MACE-MPA-0 (machine-learned potential) gives rhombohedral V₄NbCN₄ in R3m a volume of 9 Å³ per atom.
MACE-MPA-0 (machine-learned potential) predicts that Sr3Pb5O8 in Cm has a volume of 19 Å³ per atom.
PET-OMat-S (machine-learned potential) predicts that monoclinic Y₂Co₂CPb₂ in C2/m has a volume of 20 Å³ per atom.
PBEsol gives V2PdAu in P4/mmm a volume of 14 Å³ per atom.
SevenNet-0 (machine-learned potential) gives åkermanite (dicalcium magnesium disilicate) a volume of 13 Å³ per atom. In experiments on it, the volume is 12.81 Å³/atom (diffraction).
PBEsol gives orthorhombic Cs₂SrClI₃ in Immm a volume of 49 Å³ per atom.
PET-OMat-S (machine-learned potential) predicts that Cd4Pd2GaAl in P-6m2 has a volume of 19 Å³ per atom.
PBEsol gives L10 VRh a volume of 13 Å³ per atom. As measured, it has a volume of 13.58 Å³/atom (diffraction).